Task: estimate the BLYP result for Ga3Ta2 (P4/m).
Answer: V/N 17 A^3/atom

Q: What does GFN1-xTB (tight binding) give for Si7C3 (R3m) (-0.75% (0001) biaxial strain)?
A: The V/N is 15 A^3/atom.

Q: What does DFT (PBEsol) give for AlGa5As6 (P31m)?
A: The V/N is 23 A^3/atom.

As measured, unstrained V2MgO6 (C2/m) has a volume of 11.28 Å³/atom (diffraction).
Q: What does PET-MAD-S 1.6 (machine-learned potential) give for V2MgO6 (C2/m) (uniaxial [100] strain of +0.8%)?
A: The V/N is 13 A^3/atom.

Task: estimate the Tersoff (force field) result for C2Si3 (Cm) (uniaxial [100] strain of -2.4%).
Answer: V/N 12 A^3/atom

Task: estimate the DFT (PBE) result for ordered In0.5Ga1.5O3 (Cm).
Answer: V/N 12 A^3/atom

Experimentally, unstrained ZnS (P63mc) has a volume of 19.81 Å³/atom (diffraction).
Q: What does DFT (PBEsol) give for wurtzite ZnS (P6_3mc) (uniaxial [11-20] strain of -1.2%)?
A: The V/N is 19 A^3/atom.

Task: estimate the rVV10 result for AlBNAs (P-6m2) (remark: doubtful: it relaxed to a cell whose proportions differ from the given one's by over 8%).
Answer: V/N 16 A^3/atom

Measurements on ZnBaF4 (Cmc21) find a volume of 14.79 Å³/atom (10 K, diffraction).
Q: What does DFT (PBE) give for ZnBaF4 (Cmc2_1)?
A: The V/N is 16 A^3/atom.

Q: What does DFT-LDA give for ordered NbAs0.25P0.75 (C2)?
A: The V/N is 16 A^3/atom.

Task: estimate the DFT (PBEsol) result for Ge2Si (I4/mmm).
Answer: V/N 17 A^3/atom

Task: estimate the DFT (PBE) result for FeVN2 (P-4m2).
Answer: V/N 10 A^3/atom

Task: estimate the MACE-MPA-0 (machine-learned potential) result for Ni3Y2PCl (R3m) (uniaxial [0001] strain of +2%) (remark: doubtful: it relaxed to a cell whose proportions differ from the given one's by over 8%).
Answer: V/N 18 A^3/atom

Task: estimate the DFT-LDA result for hexagonal Ge2Sb2Te5 (P-3m1) (-2.4% biaxial strain in the (0001) plane).
Answer: V/N 28 A^3/atom

Task: estimate the Stillinger-Weber (force field) result for Zn2HgSeTe2 (P3m1) (-2.4% (0001) biaxial strain).
Answer: V/N 27 A^3/atom

Q: What does PET-OMat-S (machine-learned potential) give for Ag3Ge (Pm-3m)?
A: The V/N is 18 A^3/atom.

Q: What does DFT (PBE) give for Pb3SeTe2 (P-3m1)?
A: The V/N is 33 A^3/atom.

Task: estimate the rigid-ion Morse (force field) result for Ti2SrCaO6 (Pmm2) (uniaxial [100] strain of +1.5%) (remark: doubtful).
Answer: V/N 12 A^3/atom

Q: What does DFT (PBEsol) give for half-Heusler TiCoAs (F-43m) (at 2.5 GPa)?
A: The V/N is 14 A^3/atom.

Q: What does DFT (PBEsol) give for Ti3TaSi3Ge (Pmm2)?
A: The V/N is 15 A^3/atom.

Experiment gives ZrB2 (P6/mmm) a volume of 10.18 Å³/atom (diffraction).
Task: estimate the DFT (PBE) result for AlB2-type ZrB2 (P6/mmm).
Answer: V/N 10 A^3/atom

Task: estimate the DFT (PBEsol) result for WTaCN (R3m) (uniaxial [0001] strain of -3%).
Answer: V/N 11 A^3/atom

Q: What does PET-OMat-S (machine-learned potential) give for HfTiCN (P4/mmm) (-1% (001) biaxial strain)?
A: The V/N is 11 A^3/atom.

Q: What does DFT (PBEsol) give for ordered Ge0.5Si2.5N4 (I-4)?
A: The V/N is 10 A^3/atom.